Stillinger-Weber (force field) gives zinc-blende CdTe (3 GPa) a V/N of 31.4 Å^3/atom. In the lab, CdTe (F-43m) at ambient pressure shows a volume of 34.01 Å³/atom (diffraction).
LDA predicts that NaSn [P4/mmm] has a V/N of 24.0 Å^3/atom. When NaSn (I41/acd) is measured, the volume is 29.73 Å³/atom (diffraction).